When Hf2Sn [P63/mmc] is calculated with r2SCAN+SOC, the volume is 21.3 Å³ per atom.

When InSiS3 [P-31m] is calculated with BEEF-vdW, the hole mass (harmonic mean over directions) is 1.762 m_e.

We ran LDA on NiIn2 [Fm-3m] (at the lattice parameters of AuIn2) and found that its density of states within about 0.2 eV of the Fermi level is 0.536 states/eV per atom, its mean Fermi velocity is 8.293 10⁵ m/s and its largest spin moment on one atom is 0.000 μB.

When CaAu2Sn2 [P21/m] is calculated with BEEF-vdW, the formation energy is -0.42 eV per atom.

We ran PET-OMat-S (machine-learned potential) on HfRhCuSi2 [I-4m2] and found that its formation energy is -0.67 eV per atom.

When BaPdInSn [R3m] is calculated with TM, the density of states within about 0.2 eV of the Fermi level is 0.519 states/eV per atom and the mean Fermi velocity is 5.228 10⁵ m/s.

When Co2PtPdSi2 [P4mm] is calculated with PET-OMat-S (machine-learned potential), the volume is 12.9 Å³ per atom.

We ran PBEsol on LaScIn2O6 [R-3] (uniaxially strained by +0.8% along [11-20]) (remark: without LO-TO splitting) and found that its highest zone-center phonon is 579 cm⁻¹.

When CuAlS2 [P63/mmc] is calculated with PBEsol (remark: without LO-TO splitting), the highest zone-center phonon is 499 cm⁻¹. In the lab, CuAlS2 (I-42d) shows a highest zone-centre phonon of 446 cm⁻¹ (single crystal, 300 K, Raman scattering).

We ran PET-OMAD-S (machine-learned potential) on Mg2Zn2Se3Te [Cm] and found that its volume is 22.0 Å³ per atom.

When Ni5GeAs [P4/mmm] is calculated with PBEsol, the density of states within about 0.2 eV of the Fermi level is 0.597 states/eV per atom, the shear modulus (Hill average) is 66.26 GPa, the Young's modulus (Hill average) is 178.8 GPa, the elastic constant C11 is 277.4 GPa, the elastic constant C12 is 135.0 GPa and the elastic constant C13 is 179.1 GPa.

When LaTi2Ir2 [I4/mmm] is calculated with PET-MAD-S 1.6 (machine-learned potential), the lowest optical phonon at the zone centre (negative if imaginary) is 72.99 cm⁻¹.

When Sc2CdIn [Fm-3m] is calculated with BEEF-vdW, the volume is 22.6 Å³ per atom.

We ran HSE06 on Hf3Al5B [R32] (remark: doubtful: the cell and its end members may not have kept one structure) and found that its energy of mixing from HfB2 and HfAl2 in the P6/mmm structure is 262.0 meV/atom.

When NaLiNb2O4 [P-3m1] (m/n superlattice, m = 1, n = 1) is calculated with r2SCAN, the formation energy is -2.59 eV per atom.

When Ti3WN2 [Imm2] is calculated with PBEsol, the shear modulus (Hill average) is 85.50 GPa, the Young's modulus (Hill average) is 226.0 GPa, the Drude plasma energy (mean over directions) is 3.113 eV, the resistivity times mean free path, ρλ (mean over directions) is 14.62 10⁻¹⁶ Ω m², the Poisson's ratio (Hill average) is 0.322 and the longitudinal speed of sound in a polycrystal is 6.338 km/s.